According to r2SCAN+rVV10, TiSn3Sb5 (space group C2/m) has a formation energy of -0.10 eV per atom.

At the r²SCAN level, orthorhombic Nb2MgN4 (space group Cmcm) shows a volume of 11.2 Å³ per atom.

According to HSE06, tetragonal Ra2Fe3O8 (space group I-42m) has a net magnetic moment of 0.08 μB per atom.

According to r²SCAN, ScAl2N3 (space group P3m1) has a net magnetic moment of 0.01 μB per atom.

According to HSE06, orthorhombic SiNI (space group Pca2_1) has a calculated least direct gap of 3.50 eV.

According to r²SCAN, HfPdGe (space group P-62m) has a formation energy of -0.82 eV per atom.

At the PBEsol+DMFT at 600 K with a fixed double counting, paramagnetic level, hexagonal V2NbAs3 (space group P-6m2) (double counting: fixed, kelvin: 600) shows a paramagnet's gap by DMFT of 0.0 eV, a mass enhancement by DMFT of 2.70, an electronic heat capacity coefficient γ by DMFT, per formula unit of 32.7 mJ/(mol K²), a paramagnet's largest lasting local moment along one axis by DMFT of 1.20 μB and a largest instantaneous local moment along one axis by DMFT of 2.20 μB.

At the PBEsol level, rhombohedral Al15CrC12 (space group R3m) shows a volume of 11.5 Å³ per atom.

At the PBE0 level, monoclinic AlBO3 (space group C2/c) shows a formation energy of -2.80 eV per atom.

According to r2SCAN+rVV10, 1T-NiTe2 (space group P-3m1) has a density of 7.68 g/cm³, an energy above competing phases of -22 meV/atom, a cohesive energy of 3.55 eV/atom and a states at Fermi level of 0.52 per eV per atom. Experiment gives it a density of 7.73 g/cm³ (CdI2 type).

According to r2SCANh, hexagonal Mo3Mg2O8 (space group P6_3mc) has a volume of 10.8 Å³ per atom. Experimentally, it has a volume of 10.93 Å³/atom (293 K, diffraction).

At the r²SCAN level, the (101) tetragonal Ga3Zn2Cu3S8 surface (space group P-4) shows a surface energy of 0.67 J/m².